LaAs2FeO6 (space group R3m) by DFT-PBEsol (remark: doubtful) → m_e* 3.18 m₀
ordered Sn0.25Si0.75O2 (space group C2) by rigid-ion Morse (force field) → polycrystalline shear modulus in the Voigt-Reuss-Hill approximation 21.63 GPa, aggregate Young's modulus Y (VRH) 37.64 GPa, Poisson's ratio from the Hill-averaged bulk and shear moduli -0.130, longitudinal sound velocity v_l (polycrystalline) 3.537 km/s, polycrystalline transverse sound velocity 2.641 km/s, Θ_D (elastic) 344.4 K
HfZr2O6 (space group C2) by PW91 (remark: doubtful) → hole effective mass m_h* harmonically averaged over directions 2.180 m₀
Ge5HfN8 (space group Pm) by PET-MAD-S 1.6 (machine-learned potential) (remark: without LO-TO splitting) → ω_max(Γ) 956 cm-1
ordered Ge0.5Si2.5N4 (space group Pm) by RPBE → hole effective mass m_h* harmonically averaged over directions 1.126 m₀
IrNiGe4 (space group I4/mcm) by DFT-PBE → magnetic moment per atom 0.00 μ_B/atom
CdHgZnTe3 (space group P3m1) by DFT-PBE → polycrystalline shear modulus in the Voigt-Reuss-Hill approximation 14.60 GPa, aggregate Young's modulus Y (VRH) 38.70 GPa, single-crystal elastic constant C11 58.30 GPa, single-crystal elastic constant C12 26.84 GPa, single-crystal elastic constant C13 23.70 GPa, single-crystal elastic constant C33 67.91 GPa
TiSnTaS6 (space group P3m1), +1% (0001) biaxial strain by PBE+D3(BJ) → V/N 20.0 Å³ per atom
ZnAl6SiN8 (space group Pm) by DFT-PBE → length of lattice vector a 5.024 Å, b lattice parameter 6.296 Å, unit-cell parameter c 5.386 Å, theoretical density 3.582 g/cc, nearest-neighbor distance averaged over all atoms 1.846 Å, interaxial angle β in the conventional cell 90.07 °
bcc ruthenium by RPBE → DOS near E_F (about ±0.2 eV) 2.078 states/eV per atom, average electron speed at the Fermi level 3.541 10⁵ m/s
AgCu2Sn (space group Pmm2) by DFT-PBEsol → length of lattice vector a 4.420 Å, b lattice parameter 5.596 Å, unit-cell parameter c 4.978 Å, theoretical density 9.541 g/cc, nearest-neighbor distance averaged over all atoms 2.721 Å
HgSbSe2 (space group R-3m) by SevenNet-0 (machine-learned potential) → V/N 25.9 Å³ per atom
YGaN2 (space group P3m1) by DFT-PBEsol → m_e* 0.18 m₀
OsSnS (space group Pmn21) by mBJ → computed VBM–CBM gap 0.69 eV
Cu2MnGaSe4 (space group I-4), -1% strain applied along the [001] axis by DFT-PBEsol → magnetic moment per atom 0.50 μ_B/atom
ordered Sc0.8In0.2N (space group R-3m) by DFT-PBE (remark: without LO-TO splitting) → ω_max(Γ) 624 cm-1
PdRuCo8 (space group P2/m), -2% (010) biaxial strain by MACE-MPA-0 (machine-learned potential) → E_strain 11.58 meV/atom, mean in-plane normal stress in the tension-positive convention -8.076 GPa
lead (Pb) (space group Fd-3m), under 1.5 GPa pressure by DFT-PBE → V/N 40.4 Å³ per atom; vs measured: Pb (Fm-3m) at ambient pressure: volume 30.33 Å³/atom (diffraction)
GeSc2Se2Te2 (space group Imm2), -2% strain applied along the [001] axis by DFT-PBE → maximum distance from Te to its first-shell neighbors 3.048 Å, mean transverse normal strain 0.250 %
Al2B3As5 (space group R3m) by DFT-PBEsol → V/N 17.1 Å³ per atom
Pt2Zn3 (space group P63/mmc) by DFT-PBEsol → theoretical density 11.62 g/cc, nearest-neighbor distance averaged over all atoms 2.535 Å, length of lattice vector a 3.931 Å, unit-cell parameter c 12.52 Å, first-shell ⟨d⟩ at the Zn site 2.768 Å
Li3Ag (space group Fm-3m), (001) biaxial strain, ε_∥ = +2.4%, ε_⊥ = 0 by DFT-r2SCAN → lowest zone-center optical phonon frequency (negative if imaginary) 155.4 cm-1
Zn3CdSnSiO8 (space group R3m) by MACE-MPA-0 (machine-learned potential) → single-crystal elastic constant C44 26.47 GPa, Poisson's ratio from the Hill-averaged bulk and shear moduli 0.422, longitudinal sound velocity v_l (polycrystalline) 5.577 km/s, polycrystalline transverse sound velocity 2.048 km/s, Θ_D (elastic) 304.9 K
14H-silicon carbide (space group P3m1), under 2.5 GPa pressure by CHGNet 0.3.0 (machine-learned potential) → V/N 10.4 Å³ per atom; vs measured: SiC (P3m1) at ambient pressure: volume 10.35 Å³/atom (diffraction)